Simulation summary

crystal  symmetry  theory  result  lab value
CaVF4  I41md  r2SCAN+U  other spins edge below the valence band top 5.08 eV; other spins edge above the conduction band bottom 0.36 eV  -
ZnAu2F12  C2/c  DFT-r2SCAN  shear modulus 15.9 GPa; Young's modulus 40.5 GPa; Poisson ratio 0.28; density 5.82 g/cm³; hydrostatic bulk modulus 29.1 GPa; universal anisotropy index 0.43  -
WMo3Se8  P-6m2  r2SCAN + SOC  valence spin splitting 0.00 meV; conduction spin splitting 17 meV  -
SrMoO4  P21/c  DFT-r2SCAN  field gradient Vzz (Sr) 7.17 ×10²¹ V/m²; field gradient's asymmetry (Sr) 0.23; quadrupole coupling size (Sr) 52.9 MHz; highest NQR line (Sr) 8.78 MHz; field gradient Vzz (Mo) -7.34 ×10²¹ V/m²; field gradient's asymmetry (Mo) 0.90  SrMoO4 (I41/a): quadrupole coupling = 22.8 MHz (for Sr, for ⁸⁷Sr, by nuclear magnetic resonance, on a powder)
Li7Mn5O12  P-1  DFT-HSE06  computed band gap 2.9 eV  -
orthorhombic GeS2  Fdd2  DFT-HSE06  computed least direct gap 3.61 eV; computed band gap with spin-orbit coupling 3.53 eV  GeS2 (amorphous): optical gap = 3.15 eV
CaMn2C2  Fddd  DFT-r2SCAN  net moment 0.0 μB/atom  -
Sc4Cu3Au2  C2/m  DFT-r2SCAN  nearest neighbours (Cu–Cu) 2.34 Å; nearest neighbours (Sc–Cu) 2.61 Å; nearest neighbours (Cu–Au) 2.76 Å  -